DFT results

crystal; symmetry; system; method; remark; result; lab value
Ge4Sn4SeSTe6; I4mm; -; r2SCAN meta-GGA; -; mean atomic volume 29 A^3/atom; -
Ti2NiZn5; I4/mmm; (100) surface, 3.8 Å film; DFT (PBEsol); -; calculated energy gap 0.0 eV; -
In8Al; I4/mmm; -; r2SCAN meta-GGA; -; mean atomic volume 25 A^3/atom; -
copper germanium sulfide; Fdd2, no. 43; P incorporated on the S sublattice (site 1 of 3), 1 in 12; PET-MAD-S 1.6 (machine-learned potential); -; substitution energy 1.1 eV; -
La4Al3FeC4N4; I-42m, no. 121; -; r2SCAN meta-GGA; -; mean atomic volume 13 A^3/atom; -
CoTeS2; R-3m, no. 166; P incorporated on the S sublattice, 7.14% P; HSE12s; doubtful: the cells may differ in a second way, such as a distortion that only some of them made, so their differences needn't come from the stated change; DOS near EF (about ±0.4 eV) 0.179 states/eV per atom; -
Hf3Ge2; P4/mbm, no. 127; vanadium incorporated on the Ge sublattice, 1 in 12; r²SCAN+SOC; -; DOS near EF (about ±0.4 eV) 0.611 states/eV per atom; -
V2Co3NiSi6; R3m, no. 160; neutral Si vacancy (site 3 of 6), 36-atom cell, from the pure elements; DFT (PBEsol); -; ΔEf 3.4 eV; -
InAl5P2Sb4; P1, no. 1; neutral P-on-Al antisite defect (site 5 of 5), 36-atom cell, from the pure elements; r2SCAN meta-GGA; -; ΔEf 2.3 eV; -
Ca2PtAu; Amm2, no. 38; -; HSE12; -; DOS near EF (about ±0.4 eV) 0.304 states/eV per atom; -
Mg8SiSn3 (111); Pm-3m, no. 221; 3.8 Å film; DFT (PBEsol); -; surface formation energy 0.6 J/m^2; -
Y3Pt2Ni (010); P21/m, no. 11; 8.7 Å film; HISS; -; electron work function 3.5 eV; -
Ba2AgZn7; P-4m2; Cd substituting for Zn (site 3 of 5), 1 in 28; HSE06 hybrid DFT; -; substitution energy -0.1 eV; -
Lu2ScCuO6; P-1; -; DFT (PBEsol); -; calculated energy gap 0.6 eV; -
CoNiGeSi; Pmm2; (110) surface, 8.9 Å film; PET-OMat-S (machine-learned potential); doubtful; surface formation energy 1.0 J/m^2; -
HfTiSi4; F222, no. 22; -; rVV10; -; calculated energy gap 0.0 eV; -
RhPtAl2; Cmmm, no. 65; -; MS-PBEl; -; DOS near EF (about ±0.4 eV) 0.302 states/eV per atom; -
cubic iron germanide; -; -; MACE-MPA-0 (machine-learned potential); -; mean atomic volume 13 A^3/atom; volume = 12.89 Å³/atom (diffraction)
TaNiRh; C2; -; DFT (PBEsol); doubtful: the cell and its end members may not have kept one structure; E_mix (ref. TaRh2 and TaNi2, both Immm) -29.29 meV atom⁻¹; -
BiSb7O12; P1, no. 1; -; r2SCAN meta-GGA; doubtful: it includes the strain energy of another functional's geometry; E_mix (ref. Bi2O3 and Sb2O3, both P21/c) 5.641 meV atom⁻¹; -
In2GaP2As; Cm, no. 8; neutral P vacancy (site 1 of 4), 36-atom cell, from the pure elements; HSE06 hybrid DFT; doubtful: it includes the strain energy of another functional's geometry; ΔEf 3.3 eV; -
Au4In2Sb (10-11); R-3m, no. 166; 9.3 Å film; DFT (PBEsol); doubtful: the cells may differ in a second way, such as a distortion that only some of them made, so their differences needn't come from the stated change; surface formation energy 0.5 J/m^2; -
Ta10W (001); C2/m, no. 12; 6.2 Å film; r2SCAN meta-GGA; -; calculated energy gap 0.0 eV; -
orthorhombic silver indium selenide; -; -; rMS-RPBEl; doubtful: it includes the strain energy of another functional's geometry; formation energy per atom -0.3 eV atom⁻¹; AgInSe2 (I-42d): formation enthalpy = -241.8 kJ/mol
FrSnTe3; P-1, no. 2; -; r²SCAN+D3(BJ)-ATM; doubtful; harmonic average of the effective mass of holes over crystal directions 0.915 m0; -
Sr2Au2Al; Fdd2, no. 43; -; DFT (PBEsol); -; mean atomic volume 26 A^3/atom; -
marcasite-type cobalt diselenide; -; Mg incorporated on the Co sublattice, 1 in 8; HSE06 hybrid DFT; doubtful: this method may have relaxed the cell to another structure than the given one; DOS near EF (about ±0.4 eV) 0.481 states/eV per atom; -
RbCdIrCl6 (11-20); P312, no. 149; 9.8 Å film; HSE06 hybrid DFT; -; calculated energy gap 2.5 eV; -
MgSc3Pd2; P4/mmm; -; DFT-LDA; -; DOS near EF (about ±0.2 eV) 0.902 states/eV per atom; -
ScPd5As; P4/mmm; Ga substituting for As, 1 in 4; optB88-vdW; doubtful: it includes the strain energy of another functional's geometry; substitution energy -0.7 eV; -
theta-manganese mononitride; -; -; DFT (PBEsol); -; "DOS near EF (about ±0.4 eV) 0.541 states/eV per atom; maximum site-projected spin moment 2.764 Bohr magnetons"; MnN (θ, tetragonally distorted rocksalt, I4/mmm): ordered moment = 3.3 μB (for Mn, 298 K, neutron powder diffraction)
Pd3Cu3Au2; Cmmm; -; PET-OMAD-S (machine-learned potential); -; elastic Debye temperature θD 267.2 K; -